SnSi7 (space group P-43m) / GFN1-xTB (tight binding) / Vickers hardness (empirical model) 5.975 GPa / longitudinal wave velocity of the polycrystalline aggregate 6.956 km/s / polycrystalline transverse sound velocity 3.726 km/s / elastic Debye temperature θD 435.9 K
Tb2Fe2Zn3Sb (space group Cmcm) / DFT (PBE) / cell volume per atom 19.1 A^3/atom
stannite CFTS, ε_[110] = +1.5%, uniaxial / DFT (PBE) / magnetization M 0.49 μB/atom
wurtzite ZnSe (space group P63mc), -1.5% biaxial strain in the (0001) plane / DFT (PBEsol) / electron band mass 0.10 m_0; vs measured: unstrained ZnSe (F-43m): electron mass = 0.13 m_e